Simulation summary

rhombohedral Al2Se6Zn3 in R3, Bi-on-Se substitution (Bi_Se) (site 1 of 4), substitution level 1/24 by DSH (remark: doubtful: the k-mesh, or the interpolation on it, may be too coarse) => calculated widest gap near the Fermi level 1.639 eV
monoclinic CaHfK2Se4 in P2/m by PBEsol => calculated widest gap near the Fermi level 0.853 eV, calculated gap between filled and empty levels 0.853 eV
trigonal Ba3O9SnTi2 in P-3m1 by MS-B86bl => calculated widest gap near the Fermi level 2.851 eV, calculated gap between filled and empty levels 2.851 eV
Cd9Hg6TeSe14 in Cm by HSE06 => calculated widest gap near the Fermi level 0.740 eV, calculated gap between filled and empty levels 0.740 eV
tetragonal BCuS2 in I-42d by PBEsol => calculated widest gap near the Fermi level 1.631 eV, calculated gap between filled and empty levels 1.631 eV [experimental value: band gap = 3.61 eV (powder, UV-Vis diffuse reflectance)]
orthorhombic Br3InMg in Pnma, Te-on-Br substitution (Te_Br) (1-fold site), 4.17% Te-doped by PBEsol (remark: doubtful: the moment doesn't fit the electron count, so bands are partly filled on this k-mesh) => calculated widest gap near the Fermi level 1.070 eV, calculated gap between filled and empty levels 0.000 eV
pseudowollastonite-type O3SiSr, Na-on-Sr substitution (Na_Sr) (site 2 of 2), substitution level 1/6 by B3LYP => calculated widest gap near the Fermi level 5.791 eV, calculated gap between filled and empty levels 0.782 eV, net spin moment of the cell 1 μB, largest spin moment on one atom 0.148 μB
monoclinic Ca3O8V2 in C2/m, Hf-on-vanadium substitution (Hf_V), substitution level 1/8 by HSE06 => calculated widest gap near the Fermi level 3.005 eV, calculated gap between filled and empty levels 2.123 eV, net spin moment of the cell 1 μB, largest spin moment on one atom 0.785 μB [experimental value: undoped Ca3O8V2 (R3c): optical gap = 3.5 eV (fundamental absorption boundary, optical absorption)]